Calculated properties

1. ordered Hg0.5Zn0.5S [R3m]: GGA-PBEsol (remark: without LO-TO splitting) top zone-centre optical mode 324 cm-1
2. AlPO4 [I-4]: GGA-PBEsol (remark: without LO-TO splitting) top zone-centre optical mode 1093 cm-1
3. TiRhAl2 [P4/mmm]: r²SCAN (remark: without LO-TO splitting) top zone-centre optical mode 394 cm-1
4. B3 zinc monoxide, +1.2% biaxial strain in the (001) plane: GGA-PBE (remark: without LO-TO splitting) top zone-centre optical mode 365 cm-1 [experiment: unstrained ZnO (P63mc): highest zone-centre phonon = 551.7 cm⁻¹ (single crystal, 10 K, inelastic neutron scattering)]